formula	symmetry	case	theory	remark	result	expt.
CuMg6Sb	Amm2, No. 38	Cd atom occupying a Mg lattice site (CdMg) (next to 2 Cu and 10 Mg), dopant: Cd, 8.33%	r2SCAN	-	density of states within about 0.4 eV of the Fermi level 0.308 states/eV per atom	-
Ga2AsSb	P3m1	neutral As vacancy, 36-atom cell, from the pure elements	WC	doubtful: it includes the strain energy of another functional's geometry	formation energy 2.41 eV	-
(110)-oriented CuAu-type PtNi surface	-	slab thickness = 5.7 Å	vdW-DF-cx	-	density of states within about 0.2 eV of the Fermi level 1.726 states/eV per atom; spin polarisation near the Fermi level -44.75 %; largest spin moment on one atom 0.817 μB	-
(10-10)-oriented YLu surface	R-3m, No. 166	slab thickness = 7.0 Å	PBEsol	-	density of states within about 0.2 eV of the Fermi level 1.983 states/eV per atom	-
Zr2O3Se	Pmm2, No. 25	Nb atom occupying a Zr lattice site (NbZr) (next to 6 O), site fraction 1/8	PBE	-	lattice constant a 3.934 Å; lattice constant b 7.218 Å; lattice constant c 7.647 Å; mean distance from the doped site to its 6 nearest neighbours 2.064 Å; change in volume per atom -1.187 %	-
ordered Sn0.125Ge0.125Si0.75	P-42m, No. 111	In atom occupying a Sn lattice site (InSn), site fraction 1/4	PBEsol	-	substitution energy 0.68 eV	-
SnCsI2Cl	P4/mmm, No. 123	-	revTPSS	doubtful: it includes the strain energy of another functional's geometry	energy of mixing from CsSnI3 and CsSnCl3 in the Pm-3m structure 7.957 meV/atom	-
Ba2ZrTiO6	P4/mmm	-	r2SCAN	-	formation energy -3.51 eV per atom	-
Co4SrBa3O12	Pm, No. 6	-	LDA	-	density of states within about 0.4 eV of the Fermi level 0.478 states/eV per atom; spin polarisation near the Fermi level -64.27 %; largest spin moment on one atom 0.792 μB	-
Sb4Se5S	-	sheet	PBE	-	formation energy -0.25 eV per atom	-
SnSiGe2	R3m	(11-20) surface, 4.2 Å film, hydrogen-capped	PBE	-	ionization energy 5.01 eV	-
SbNbO4	Pna21, No. 33	neutral Sb vacancy defect (VSb), vs. pure elements, 48 atoms/cell	PBEsol	-	formation energy 5.38 eV	-
(10-10)-oriented wurtzite SiC surface	-	film thickness: 13.3 Å, termination: H	PBE	-	electron affinity 2.32 eV	-
MoW2S5Se	-	neutral W vacancy defect (VW) (next to 5 S and 1 Se) in a sheet, supercell size: 27 atoms	r2SCAN	-	height between the outermost atoms 3.327 Å; mean outward shift of the defect site's first shell of neighbours 0.035 Å; largest shift of a host atom 0.225 Å	-
(001)-oriented ordered NiGe0.5Si0.5 surface	P21/m, No. 11	slab thickness = 17.3 Å	PET-OMat-S (machine-learned potential)	-	surface energy 1.25 J/m²	-
ordered In0.5Ga0.5Se	P3m1, No. 156	two-dimensional crystal, 4-layer-thick film	LDA	doubtful	electron affinity 5.13 eV	-
In2Ga2Se3Te	Pm	-	PBE+D3(BJ)	-	volume 28.1 Å³ per atom	-
H2Al2SO3	-	neutral O vacancy defect (VO) (site 3 of 3) in a sheet, vs. pure elements, 32 atoms/cell	PBEsol	-	formation energy 4.38 eV	-
(110)-oriented Ru2WTi surface	P4/mmm, No. 123	slab thickness = 8.4 Å	LDA	doubtful: it includes the strain energy of another functional's geometry	surface energy 2.87 J/m²	-
NaCl-type YbSe	-	-	PET-OMat-S (machine-learned potential)	-	volume 22.6 Å³ per atom	volume 22.67 Å³/atom (diffraction)
LiO4I	I41/a, No. 88	two-dimensional crystal, 2-layer-thick film	HSE06@PBE	-	calculated smallest direct gap 4.012 eV	-
(110)-oriented VTiN2 surface	P4/mmm, No. 123	slab thickness = 4.1 Å	LDA	-	density of states within about 0.2 eV of the Fermi level 0.858 states/eV per atom	-
(100)-oriented ordered RuGe0.5Si0.5 surface	P21, No. 4	slab thickness = 4.8 Å	PBE	-	mean distance to the nearest neighbour 2.435 Å; distance between the film's outermost nuclei 3.378 Å; shortest distance between two atoms 2.376 Å	-
VSSe	P3m1, No. 156	two-dimensional crystal, 4-layer-thick film	PBE+D3(BJ)	doubtful	work function 4.91 eV	-
B4AsN3	P-43m	-	PET-OMAD-S+D3(BJ) (machine-learned potential)	-	transverse speed of sound in a polycrystal 7.001 km/s; elastic Debye temperature 1169 K	-
Co2BeSi	Fm-3m, No. 225	neutral antisite Co on the Be sublattice (CoBe), vs. pure elements, 32 atoms/cell	PET-OMat-S (machine-learned potential)	-	formation energy 1.79 eV	-
(100)-oriented monoclinic GaInO3 surface	C2/m, No. 12	slab thickness = 12.7 Å	PBEsol	-	ionization energy 6.75 eV	-
CuLa3GeSe7	P63, No. 173	P atom occupying a Se lattice site (PSe) (site 1 of 3), site fraction 1/14	PW91	doubtful: it includes the strain energy of another functional's geometry	substitution energy 2.05 eV	-
Bi2O2ClBr	P21/m	-	PBE+D3(BJ)	-	lattice constant a 7.842 Å; lattice constant b 3.921 Å; lattice constant c 8.652 Å; density 7.892 g/cm³; mean distance to the nearest neighbour 2.588 Å; β of the conventional cell 116.6 °	-
WMoC2	P-6m2	(11-20) surface, 8.7 Å film	BLYP	-	density of states within about 0.2 eV of the Fermi level 0.446 states/eV per atom	-
ordered Zr0.5Ti0.5O2	P2/c, No. 13	-	HSE06	-	calculated band gap 4.28 eV	Zr0.5Ti0.5O2 (alloy, Pbcn): band gap 3.65 eV (diffuse reflectance at room temperature)
CuO	P42/mmc	(101) surface, 10.1 Å film	r2SCAN	-	density of states within about 0.2 eV of the Fermi level 0.560 states/eV per atom	-